Task: estimate the r2SCAN+D3(BJ) result for C6H6O7 (space group P2_12_12_1, #19) (at 0.5 GPa).
Answer: V/N 9 Å³ per atom
Experiment gives C6H6O7 (P212121) at ambient pressure a volume of 9.64 Å³/atom (292 K, diffraction).

Task: estimate the r2SCAN meta-GGA result for chromium diarsenide (space group P6_3/mmc, #194).
Answer: V/N 17 Å³ per atom

Q: What does HSE06 hybrid DFT give for Cs2LiLuI6 (space group I4/mmm, #139)?
A: The V/N is 43 Å³ per atom.

Q: What does DFT-LDA give for AlB2-type niobium diboride?
A: The V/N is 9 Å³ per atom.

Task: estimate the GGA-PBEsol result for Hg2GaAlCl4 (space group Cm, #8).
Answer: V/N 28 Å³ per atom

Task: estimate the GGA-PBEsol result for TaNbC2 (space group P-6m2, #187) (at 5 GPa).
Answer: V/N 11 Å³ per atom

Task: estimate the rev-vdW-DF2 result for TiMnTe4 (space group C2/m, #12).
Answer: V/N 26 Å³ per atom

Q: What does r2SCAN meta-GGA give for In5PAs4 (space group Imm2, #44) (+0.75% biaxial strain in the (100) plane)?
A: The V/N is 28 Å³ per atom.